{"compound": "CdHgZn3S3Te2", "space_group": "Cm, no. 8", "method": "DFT-HSE06", "calculated minimum direct energy gap [eV]": 1.248}
{"compound": "InSnF5", "space_group": "Immm, no. 71", "method": "vdW-DF", "E_form [eV atom⁻¹]": -2.34}
{"compound": "Hf3W3Ge2Si", "space_group": "P-62m, no. 189", "method": "DFT-PBEsol", "N(E) within ~0.2 eV of EF [states/eV per atom]": 0.936, "isotropic shear modulus μ (Hill approximation) [GPa]": 94.48, "E_VRH [GPa]": 244.9, "C11 [GPa]": 319.5, "C12 [GPa]": 143.6, "C13 [GPa]": 152.5}
{"compound": "niggliite (PtSn)", "method": "DFT-HSE06", "average volume per atom [Å3/atom]": 20.2, "measured": "volume = 19.78 Å³/atom (diffraction)"}
{"compound": "MgBi2HfO6", "space_group": "R3, no. 146", "method": "SevenNet-0 (machine-learned potential)", "average volume per atom [Å3/atom]": 13.8}
{"compound": "Cu2CdSnSSe3", "space_group": "Cm, no. 8", "system": "+3% uniaxial strain along [010], other dimensions held", "method": "r2SCAN+rVV10", "E_strain [meV/atom]": 6.746, "uniaxial normal stress (compression negative) [GPa]": 2.991}
{"compound": "VCo", "space_group": "Cmmm, no. 65", "method": "DFT-PBEsol", "average volume per atom [Å3/atom]": 11.3}
{"compound": "ZnAgAsO4", "space_group": "Cmcm, no. 63", "method": "r2SCAN+D3(BJ)", "minimum optical phonon frequency ω_min at the Γ point (imaginary modes negative) [cm-1]": 36.60, "mean high-frequency relative permittivity": 4.087, "long-wavelength index of refraction (isotropic average)": 2.022}
{"compound": "CaLa2Se3", "space_group": "P-3m1, no. 164", "system": "on the lattice of BaLa2Se3", "method": "r2SCAN+SOC", "N(E) within ~0.2 eV of EF [states/eV per atom]": 0.446}
{"compound": "Li12Sb3As", "space_group": "Pm-3m", "method": "M08-SO", "calculated energy gap [eV]": 3.55}
{"compound": "Mg3YAu4", "space_group": "P4/mmm, no. 123", "method": "DFT-PBEsol", "calculated energy gap [eV]": 0.00}
{"compound": "TiFe2In", "space_group": "Fm-3m, no. 225", "method": "DFT (LDA)", "N(E) within ~0.4 eV of EF [states/eV per atom]": 1.040, "spin polarization near EF [%]": -44.96, "largest on-site spin moment [μB]": 0.562}
{"compound": "Cu6SnWSe4S4", "space_group": "Imm2, no. 44", "method": "DFT-HSE06", "d_max from W to its first coordination shell [Å]": 2.845}
{"compound": "AgSnGaF6", "space_group": "P312, no. 149", "system": "-3% biaxial strain in the (11-20) plane", "method": "SevenNet-0 (machine-learned potential)", "average volume per atom [Å3/atom]": 15.7}
{"compound": "MgAuGa", "space_group": "F-43m", "method": "MS2", "E_form [eV atom⁻¹]": -0.40}
{"compound": "CuAuCdGeS3Te", "space_group": "P1, no. 1", "system": "at 4 GPa", "method": "DFT-r2SCAN", "average volume per atom [Å3/atom]": 21.6}
{"compound": "K2CuIrH6", "space_group": "P-3m1, no. 164", "method": "DFT-HSE06", "calculated energy gap [eV]": 3.24}
{"compound": "TiV2Mo", "space_group": "Fm-3m, no. 225", "method": "DFT-HSE06", "remark": "doubtful: it includes the strain energy of another functional's geometry", "E_form [eV atom⁻¹]": 0.04}
{"compound": "BaVAsO6", "space_group": "P312, no. 149", "method": "evGW0@PBEsol", "calculated energy gap [eV]": 3.81}
{"compound": "PbTe", "space_group": "P63/mmc, no. 194", "system": "+1.6% uniaxial strain along [11-20], other dimensions held", "method": "DFT-HSE06", "minimum optical phonon frequency ω_min at the Γ point (imaginary modes negative) [cm-1]": -34.54}
{"compound": "InBPAs", "space_group": "Pmm2, no. 25", "method": "PET-MAD-S 1.6 (machine-learned potential)", "isotropic shear modulus μ (Hill approximation) [GPa]": 45.46, "E_VRH [GPa]": 116.8, "ν_VRH": 0.284, "theoretical Vickers hardness (Hv, empirical model) [GPa]": 6.864, "isotropic aggregate VP [km/s]": 5.450, "transverse wave speed cT in a polycrystalline solid [km/s]": 2.991}
{"compound": "In2PbBr2I2", "space_group": "C2/m, no. 12", "system": "+2.4% biaxial strain in the (100) plane, other dimensions held", "method": "DFT-r2SCAN", "⟨dNN⟩ [Å]": 3.204, "minimum first-shell distance around Pb [Å]": 3.080, "d_max from Pb to its first coordination shell [Å]": 3.260}
{"compound": "In4P3As", "space_group": "P3m1, no. 156", "method": "PBEsol+D3(BJ)", "calculated minimum direct energy gap [eV]": 0.428}
{"compound": "GaBNSb", "space_group": "P3m1", "system": "+3.6% biaxial strain in the (0001) plane, other dimensions held", "method": "PET-OMat-S (machine-learned potential)", "E_strain [meV/atom]": 27.80, "average in-plane normal stress (+ tensile, − compressive) [GPa]": 7.255}